Computed values

Task: estimate the PBEsol result for simple cubic silicon.
Answer: volume 15.9 Å³/atom
Experiment gives Si (Fd-3m) a volume of 20.02 Å³/atom (diffraction).

Q: What does PBE+D3(BJ)-ATM give for PtIr3Cu6 [P-6m2] (external pressure of 6 GPa)?
A: The volume is 12.7 Å³/atom.

Q: What does PBE give for Pd7IrGe2Si6 [Pm]?
A: The volume is 15.3 Å³/atom.

Task: estimate the PBE+D3 result for S [P3121] (+1.5% biaxial strain in the (0001) plane).
Answer: volume 27.8 Å³/atom
Experiment gives unstrained S (Fddd) a volume of 25.52 Å³/atom (diffraction).

Task: estimate the SevenNet-0+D3(BJ) (machine-learned potential) result for cristobalite-type germanium dioxide [P4_12_12].
Answer: volume 14.5 Å³/atom
Experiment gives GeO2 (P42/mnm) a volume of 9.20 Å³/atom (diffraction).

Q: What does PBEsol give for HgPdCa2O4 [P4/mmm]?
A: The volume is 16.8 Å³/atom.

Q: What does PET-OMAD-S (machine-learned potential) give for La4Sb3 [I-43d] (-2.4% uniaxial strain along [111])?
A: The volume is 31.4 Å³/atom.
In the lab, unstrained La4Sb3 (I-43d) shows a volume of 31.89 Å³/atom (diffraction).

Q: What does PBE+D3(BJ) give for Ga2B2N3P [P3m1]?
A: The volume is 11.6 Å³/atom.

Task: estimate the PET-OMat-S (machine-learned potential) result for Zn2FeCr [P4/mmm] (remark: not the ground state).
Answer: volume 13.5 Å³/atom

Task: estimate the SevenNet-l3i5+D3(BJ) (machine-learned potential) result for Sn3SrBa2O9 [P4/mmm].
Answer: volume 14.2 Å³/atom

Q: What does PBEsol give for cubic potassium zinc fluoride (uniaxially strained by -1% along [001])?
A: The volume is 13.3 Å³/atom.
Experiment gives unstrained KZnF3 (Pm-3m) a volume of 13.29 Å³/atom (diffraction).

Q: What does PBEsol give for Al3Ga4ScN8 [Pm] (uniaxially strained by -3% along [100])?
A: The volume is 11.2 Å³/atom.

Q: What does LDA give for CsCeO2 [P4/mmm] (+2% uniaxial strain along [001])?
A: The volume is 21.6 Å³/atom.

Q: What does PBE give for PdPtSi2 [Pmc2_1] (-1% isotropic strain within the (001) plane)?
A: The volume is 15.1 Å³/atom.

Q: What does RPBE give for stishovite (silica) [P4_2/mnm]?
A: The volume is 8.2 Å³/atom.
Experimentally, it has a volume of 7.77 Å³/atom (diffraction).

Q: What does PBEsol give for indium monotelluride (InTe) [Pnnm]?
A: The volume is 30.0 Å³/atom.
Measurements on InTe (Fm-3m) find a volume of 29.22 Å³/atom (diffraction).

Q: What does PBE+D3(BJ) give for ScB3N4 [Imm2]?
A: The volume is 10.4 Å³/atom.

Task: estimate the CHGNet 0.3.0 (machine-learned potential) result for iridium (Ir) [Fd-3m].
Answer: volume 15.7 Å³/atom
Experiment gives Ir (Fm-3m) a volume of 14.15 Å³/atom (diffraction).

Q: What does PET-OMat-S (machine-learned potential) give for Zn3V [Pm-3m]?
A: The volume is 14.0 Å³/atom.
Experimentally, Zn3V (Pm-3m) has a volume of 14.24 Å³/atom (diffraction).

Q: What does PBEsol give for Ta2S5 [Cmmm] (external pressure of 1.5 GPa)?
A: The volume is 23.4 Å³/atom.

Task: estimate the PBE+D3(BJ) result for CuBiSbCl [P3m1] (at 2 GPa).
Answer: volume 27.7 Å³/atom

Task: estimate the rev-vdW-DF2 result for H2SeO3 [P1].
Answer: volume 10.9 Å³/atom

Task: estimate the GFN1-xTB (tight binding) result for Ga5PAs4 [R3m].
Answer: volume 23.7 Å³/atom

Q: What does SevenNet-l3i5+D3(BJ) (machine-learned potential) give for SnGeSi2O8 [C2]?
A: The volume is 14.7 Å³/atom.